{"formula": "TiSn3S3Se5", "sg": "Pm", "case": "free-standing 2D crystal, layer count 2", "xc": "DFT (LDA)", "remark": "doubtful", "electron affinity (EA) [eV]": 6.11}
{"formula": "La3CuO6", "case": "(110) film, about 10 Å thick (on the ordered crystal's own axes)", "xc": "DFT-PBEsol", "electron affinity (EA) [eV]": 4.47}
{"formula": "TiGeO4", "case": "film with its surfaces parallel to the (100) planes, thickness: approx. 9 Å, indexing: ordered cell, substitution: Hf for outermost Ti", "xc": "hybrid DFT (HSE06)", "electron affinity (EA) [eV]": 3.26}
{"formula": "zinc monoxide", "sg": "R3m", "case": "(11-20)-oriented surface, 9.7 Å thick film", "measured": "ZnO (P63mc): electron affinity = 4.38 eV ((11-20) face)", "xc": "hybrid DFT (HSE06)", "electron affinity (EA) [eV]": 4.04}
{"formula": "RbZnI3", "sg": "C2/m", "case": "(001)-oriented surface, 5.8 Å thick film", "xc": "hybrid DFT (HSE06)", "electron affinity (EA) [eV]": 1.97}
{"formula": "zirconium titanate", "sg": "P-421m", "case": "(100)-oriented surface, 11.8 Å thick film", "xc": "hybrid DFT (HSE06)", "electron affinity (EA) [eV]": 4.23}
{"formula": "dicalcium nitride hydride", "sg": "R-3m", "case": "(11-20)-oriented surface, 14.1 Å thick film", "xc": "BEEF-vdW", "electron affinity (EA) [eV]": 2.20}
{"formula": "Sn5SSe4", "sg": "C2/m", "case": "(110) surface, 7.9 Å film", "xc": "hybrid DFT (HSE06)", "electron affinity (EA) [eV]": 3.66}